DFT results

formula & symmetry & method & result & observed \\
\hline
LuAg2Al & Fm-3m & r2SCAN & shear modulus G 26 GPa; Young's modulus (Y) 71 GPa & - \\
LuCo2Cr3S8 & R-3m & r2SCAN & calculated Eg^dir 0.67 eV & - \\
LaSbOSe2 & P21/m & HSE06 & calculated Eg 0.3 eV & LaSbOSe2 (P4/nmm): band gap 1.0 eV (powder, diffuse reflectance) \\
Li3Mn2O5 & C2/m & r²SCAN+U & E_f -2.2 eV atom⁻¹ & - \\